DFT results

formula, symmetry, method, result, measured
cubic rubidium tetrahydridoborate, F-43m, BEEF-vdW, elastic constant C33 27.8 GPa; elastic constant C44 5.2 GPa; elastic constant C66 5.2 GPa, -
monoclinic lithium zirconium oxide, -, RPBE, lattice constant a 5.584 Å; lattice constant b 9.125 Å; lattice constant c 5.539 Å; cell angle β 113.88 degrees, "a = 5.427, b = 9.031, c = 5.423 Å (powder X-ray diffraction, on the paper's own axes)"